formula, symmetry, case, method, result, expt.
AgBrF4, C2/m, -, DD-r2SCANH with spin-orbit coupling, computed bandgap 5.05 eV, -
Ca3 F6 Li1, "R-3m, rhombohedral", -, "r2SCAN, from the optical spectrum", ħω_p (Drude) 1.87 eV, -
ThSb, Fm-3m, -, DFT-PBEsol, ρ(300 K) for 8 nm × 8 nm wire 28.5 μΩ·cm, -
Ga1 H3 La2 Si1, "Amm2, orthorhombic", -, DFT-r2SCAN, heat of formation -0.73 eV/atom, -
Lu1 O4 Pa1, "I4_1/amd, tetragonal", -, "r2SCAN, of the electrons alone, at long wavelengths", index of refraction 2.257; birefringence 0.045, -
MgHg, Pm-3m, -, DFT-r2SCAN, mass density 9.09 g/cm3; energy above the convex hull of competing phases -28 meV per atom; energy of cohesion 1.31 eV/atom; density of states at the Fermi energy 0.31 per eV per atom, -
CsCl-type LiCl, -, -, r2SCAN+rVV10, heat of formation -1.82 eV/atom, LiCl (phase not stated): formation enthalpy = -97.6 kcal/mol (from solid metal and gaseous halogen)
Li4(BH4)Cl3, P31c, -, DFT-r2SCAN, static k value 5.6, -
Cd2 H6 Ru1, "R-3, rhombohedral", -, r2SCAN+rVV10, heat of formation -0.03 eV/atom, -
MoO3·H2O, "P2_1/c, monoclinic", -, r2SCAN+rVV10, mass density 3.76 g/cm3; energy above the convex hull of competing phases 7 meV per atom; energy of cohesion 4.80 eV/atom, H2MoO4 (phase not stated): density = 3.112 g/cm³
P2 Se6 Zn2, "R-3, rhombohedral", -, vdW-DF3-opt2, net magnetic moment μ 0.00 μB per atom, -
SnGeO3, R-3, -, "a calculation of effective masses (r2SCAN on HSE06's structure, without spin-orbit coupling)", minimum eigenvalue of the hole effective-mass tensor 0.34 m_0; highest hole effective mass in any crystal direction 1.23 m_0; separation ΔE between the top valence band and the next lower band at the hole band edge 2.02 eV; minimum CB to CB+1 separation ΔE_min around the CBM 0.51 eV; minimum VB1–VB2 splitting over states near the VBM 1.82 eV, -
Ba1 Bi1 Pt1 Sn2, "I4mm, tetragonal", -, DFT (LDA), atomic volume 27.1 A^3/atom, -
Cu2MnHfS4, Pm, -, r2SCAN+rVV10, atomic volume 17.7 A^3/atom, -
Sr2NI, P-3m1, -, r2SCAN+rVV10, mass density 4.95 g/cm3; energy of cohesion 3.84 eV/atom, -
F1 H1 Li2, "P-3m1, trigonal", -, DFT-r2SCAN, atomic volume 9.4 A^3/atom, -
RbAuC4, P6/mmm, -, r2SCAN+rVV10, heat of formation -0.11 eV/atom, -
Ba2LaInN, Cmcm, -, DFT-r2SCAN, net magnetic moment μ 0.00 μB per atom, -
Co2 P1 Si1 Sr1, "I4mm, tetragonal", -, r2SCAN+rVV10, atomic volume 16.2 A^3/atom, -
M-type LuTaO4, -, -, r2SCAN+rVV10, atomic volume 11.7 A^3/atom, LuTaO4 (P2/c): volume = 11.92 Å³/atom (diffraction)
Hg1 In2 Te4, "I-42m, tetragonal", -, DFT-HSE06, computed bandgap 1.20 eV, "band gap = 0.9 eV (defect stannite, single crystal, 300 K, direct, E perpendicular to c, electroreflectance)"
Ba1 H4 Pd1, "Immm, orthorhombic", -, DFT-HSE06, computed bandgap 2.89 eV, -
Ba1 Cu3 In1 S4, "Ama2, orthorhombic", -, "self-consistent phonons (a learned potential corrected by r2SCAN, on DFT's structure as the potential relaxed it when warm)", "vibrational free energy F_vib at T = 300 K (SCPH, r²SCAN-corrected ML potential) -31.1 meV per atom; volume at 300 K from SCPH with an r2SCAN-corrected machine-learned potential 21.42 A^3/atom; anharmonicity measure σ at 300 K from SCPH with an r2SCAN-corrected potential 0.36", -
Sb2 Sn3 Te3, "P4/mmm, tetragonal", -, DFT-PBE, net magnetic moment μ 0.00 μB per atom, -
Ba2AlTaO6, Fm-3m, -, DFT-HSE06, "computed smallest direct band-gap energy E_g,dir 5.18 eV", -
rock salt CdTe, -, -, DFT-r2SCAN, mass density 7.08 g/cm3; energy above the convex hull of competing phases 168 meV per atom; energy of cohesion 2.07 eV/atom; density of states at the Fermi energy 0.42 per eV per atom, "CdTe (F-43m): density = 5.85 g/cm³ (polycrystal, hot-pressed), cohesive energy = 2.06 eV per atom (heats of formation)"
Ag3 Cs3 Sb2, "R-3m, rhombohedral", -, DFT-PBEsol, atomic volume 35.6 A^3/atom, -
rock-salt LaSe, Fm-3m, -, DFT-PBEsol, "mean linear thermal expansion coefficient at 300 K (full QHA, PBEsol) 10.7 ppm/°C; degree of compensation of positive thermal expansion by NTE modes at T = 300 K, calculated with PBEsol 2 %", -
In3 Li2 Mg1, "Pmma, orthorhombic", "wavelength: 190, thickness: 10", "r2SCAN, from the optical spectrum", ħω_p (Drude) 5.81 eV, -
Cd1 Hg2 Mg2 Pd5, "P4/mmm, tetragonal", -, "a learned potential, quasi-harmonic to first order, on a structure that the potential relaxed and DFT didn't", "α_L (directional avg., 300 K, ML potential) 14.8 ppm/°C; average Grüneisen parameter at 300 K from a machine-learning potential 2.25; α_V K_T (300 K, ML potential) 5.50 MPa/K; lattice thermal expansion coefficient (1/a)(da/dT) at 300 K with an ML potential 23.3 ppm/°C; coefficient of thermal expansion in the b direction at 300 K calculated with a machine learning interatomic potential 23.3 ppm/°C; thermal expansion coefficient along the c axis at 300 K from a machine-learned potential -2.3 ppm/°C", -
F4 Mg1 Sr1, "Cmcm, orthorhombic", -, DFT-r2SCAN, net magnetic moment μ 0.00 μB per atom, -
marcasite FeS2, Pnnm, -, DFT-r2SCAN, "high-frequency dielectric constant 15.28; lowest optic-mode frequency ω_opt,min 212 1/cm; highest zone-centre phonon wavenumber with the longitudinal-optical (LO) correction 458 1/cm; largest principal refractive index 4.07; average Born effective charge of Fe -3.45 e", FeS2 (Pa-3): electronic permittivity = 21.32 (infrared reflectivity oscillator fit)